Computed values

According to DFT (r2SCAN), YSc<sub>2</sub>AlN<sub>4</sub> [P2/m] has a V/N of 12 Å3/atom.

According to DFT (PBE), SnSi<sub>3</sub>C<sub>4</sub> [P-43m] (-0.8% strain applied along the [111] axis) has a V/N of 12 Å3/atom.

According to DFT (PBE), NaLiSO [P3m1] has a V/N of 17 Å3/atom.

According to PBE+D3(BJ), Mo2 Re1 S8 W1 [Cm, monoclinic] (under uniaxial strain of -4.5% in the [010] direction) has a V/N of 17 Å3/atom.

At the DFT (PBEsol) level, ThAu<sub>2</sub> [P6/mmm] (at a pressure of 6 GPa) shows a V/N of 21 Å3/atom. Experiment gives ThAu2 (P6/mmm) at ambient pressure a volume of 22.06 Å³/atom (diffraction).

At the non-SCC DFTB (tight binding) level, SiC<sub>2</sub> [P-3m1] shows a V/N of 9 Å3/atom.

At the DFT (PBE) level, ZrOS [P2<sub>1</sub>3] (+0.75% strain applied along the [111] axis) shows a V/N of 16 Å3/atom. In experiments on unstrained ZrOS (P213), the volume is 15.40 Å³/atom (diffraction).

At the DFT (PBEsol) level, MnFeNi<sub>2</sub> [Pmmm] ((010) in-plane biaxial strain of +1.5%) shows a V/N of 11 Å3/atom.

At the MEAM (force field) level, NiPt [P-6m2] shows a V/N of 13 Å3/atom.

According to DFT (r2SCAN), PbZnF<sub>4</sub> [Cmc2<sub>1</sub>] has a V/N of 14 Å3/atom.

At the PW91 level, InGaAsSb [R3m] shows a V/N of 30 Å3/atom.

At the DFT (PBE) level, ReMoO<sub>6</sub> [P4/mmm] shows a V/N of 14 Å3/atom.